1. PbVO3 (P4mm): HSE06 hybrid DFT volume 14.1 Å3/atom; vs experiment: volume = 13.49 Å³/atom (293 K, diffraction)
2. 4H-SnS2 (P6_3mc): HSE06 hybrid DFT computed direct gap E_g^dir 2.39 eV; vs experiment: SnS2 (CdI2 type (C6), P-3m1): smallest direct gap = 2.88 eV (direct transition, optical absorption)
3. Mn2Co2Al7 (C2/m): r2SCAN meta-GGA K_0 122 GPa
4. half-Heusler HfPtGe: HSE06 hybrid DFT computed band gap 1.51 eV
5. SrBiTiO3F3 (Pc): r2SCAN+rVV10 shear modulus G 46 GPa, E-modulus 115 GPa
6. TlSr2Nb3O10 (P4/mmm): DD-r2SCANH with spin-orbit coupling lowest direct band-to-band transition energy minus band gap in DD-r2SCANH 0.49 eV
7. Fe2Rh3Zn (P-3m1), (10-13) surface: r2SCAN meta-GGA surface energy per unit area 2.35 J/m²
8. tolbachite (CuCl2): HSE06+D3 computed direct gap E_g^dir 2.89 eV, mass per unit volume 3.52 g/cm³, formation energy with respect to competing phases -190 meV per atom; vs experiment: density = 3.39 g/cm³ (293 to 298 K)
9. Bi7Te8Se2Cl2 (R-3m): r2SCAN+rVV10 mass per unit volume 7.14 g/cm³, formation energy with respect to competing phases 33 meV per atom, E_coh 2.82 eV/atom, N(E_F) 0.26 per eV per atom
10. NaBaAlWO6 (F-43m): r2SCAN meta-GGA computed band gap 2.96 eV
11. CaSmHf3N5 (R3m): r2SCAN meta-GGA shear modulus G 144 GPa, E-modulus 350 GPa
12. V5Ni6Sn6 (Cm): r2SCAN meta-GGA ΔH_f -0.13 eV/atom